Task: estimate the r2SCAN result for Sc$_5$GeSe$_3$S$_2$ [Cm, monoclinic].
Answer: bulk modulus 76 GPa

Task: estimate the HSE06 result for a (001) thin film of LaRhAl$_2$ (approximately 11 Å thick, indexed in the ordered unit cell, with Sn on the outermost Al sites).
Answer: calculated band gap 0.00 eV

Task: estimate the PBEsol+DMFT result for half-Heusler MnIrSn.
Answer: calculated band gap 0.00 eV

Task: estimate the PBEsol result for the neutral boron interstitial in YCu$_6$Ge$_2$ [P4/mmm, tetragonal] (36 atoms/cell).
Answer: density of states within about 0.4 eV of the Fermi level 0.322 states/eV per atom

Task: estimate the HSE03 result for a neutral platinum-on-palladium antisite (site 1 of 3) in Pt$_3$Pd$_5$ [R$\bar{3}$m, rhombohedral] (32 atoms/cell).
Answer: density of states within about 0.4 eV of the Fermi level 1.305 states/eV per atom

Q: What does HSE06 give for the (10-10) surface of Li2BaMg2Si2 [R-3m] (3.9 Å film)?
A: The work function is 2.43 eV.

Task: estimate the PBEsol result for BiSb$_3$Te$_3$S$_3$ [Pm, monoclinic].
Answer: mean distance from S to its nearest neighbour 2.600 Å and mean distance from Te to its nearest neighbour 2.924 Å

Task: estimate the HISS result for the (1 1 0) facet of MgHfZrPd [P4mm, tetragonal] (13.8 Å slab).
Answer: work function 3.91 eV

Q: What does mBEEF give for CaPd$_4$Au$_8$ [C2/m, monoclinic]?
A: The density of states within about 0.4 eV of the Fermi level is 0.395 states/eV per atom.

Task: estimate the HSE06 result for the (0 1 0) facet of Mg$_2$CdZnSe$_4$ [Cm, monoclinic] (10.4 Å slab).
Answer: mean distance to the nearest neighbour 2.501 Å, distance between the film's outermost nuclei 8.971 Å and shortest distance between two atoms 2.379 Å

Task: estimate the HSE06+D3(BJ) result for a tellurium dopant on a selenium site (6-fold site) in rhombohedral bismuth(III) selenide [R$\bar{3}$m, rhombohedral] (site fraction 1/21).
Answer: substitution energy 0.55 eV

Task: estimate the mBEEF result for Mn3Pt [Pm-3m].
Answer: density of states within about 0.2 eV of the Fermi level 1.350 states/eV per atom, mean Fermi velocity 2.651 10⁵ m/s, spin polarisation near the Fermi level 19.35 % and largest spin moment on one atom 2.789 μB
In the lab, it shows an ordered moment of 3 μB (for Mn, give or take 0.3, at 77 K, by neutron diffraction, on a powder).

Q: What does PBEsol give for a niobium dopant on a zirconium site in Zr$_2$In$_9$ [P$\bar{3}$m1, trigonal] (site fraction 1/6)?
A: The substitution energy is 1.45 eV.

Task: estimate the HSE06 result for the neutral lithium interstitial in Na$_2$CaZn$_2$O$_4$ [C2/m, monoclinic] (27 atoms/cell).
Answer: calculated widest gap near the Fermi level 2.973 eV and calculated gap between filled and empty levels 0.000 eV

Task: estimate the optB88-vdW result for a neutral Co vacancy (site 1 of 2) in IrCo6Ni [P-6m2] (24-atom cell, from the pure elements) (remark: doubtful: it includes the strain energy of another functional's geometry).
Answer: formation energy 1.81 eV

Task: estimate the r2SCAN+rVV10 result for the (0 1 0) facet of NaMn$_3$O$_6$ [C2/m, monoclinic] (8.4 Å slab).
Answer: electron affinity 4.17 eV

Q: What does SOGGA give for a palladium dopant on a chromium site in A15 trichromium silicide (site fraction 1/24) (remark: doubtful: it includes the strain energy of another functional's geometry)?
A: The substitution energy is 1.61 eV.

Task: estimate the LDA result for Nb$_2$CoIr$_5$ [I4/mmm, tetragonal] (remark: doubtful: it includes the strain energy of another functional's geometry).
Answer: energy of mixing from NbIr3 and NbCo3 in the Pm-3m structure 19.14 meV/atom

Task: estimate the HSE06 result for the (100) surface of Gd2S3-type Sc2O3 [Pnma] (11.2 Å film).
Answer: electron affinity 3.30 eV

Task: estimate the AM05 result for a lithium dopant on an indium site in monoclinic indium niobate (site fraction 1/8).
Answer: calculated widest gap near the Fermi level 3.038 eV and calculated gap between filled and empty levels 0.124 eV

Task: estimate the HSE06 result for the (0 0 1) facet of La$_3$Co [Pnma, orthorhombic] (13.0 Å slab).
Answer: calculated band gap 0.00 eV
Experiment gives bulk La3Co (Pnma) a band gap of 0 eV (a metal, no gap).

Q: What does r2SCAN give for Li substituting for Zn in Ir3CuZn4 [I4/mmm] (6.25% Li)?
A: The lattice constant a is 4.217 Å, the lattice constant c is 11.91 Å, the mean distance from the doped site to its 8 nearest neighbours is 2.565 Å and the change in volume per atom is -0.566 %.

Task: estimate the r2SCAN+D3(BJ) result for the (10$\bar{1}$0) facet of Mg$_3$CuAl$_3$Ge$_2$ [P$\bar{6}$2m, hexagonal] (5.8 Å slab).
Answer: density of states within about 0.2 eV of the Fermi level 0.535 states/eV per atom

Task: estimate the r2SCAN result for platinum tetrafluoride [I4$_1$md, tetragonal] (remark: doubtful: two programs disagree under PBEsol).
Answer: formation energy -1.41 eV/atom
Experimentally, PtF4 (Fdd2) has a formation enthalpy of -681.2 kJ/mol (at 298 K, by solution calorimetry).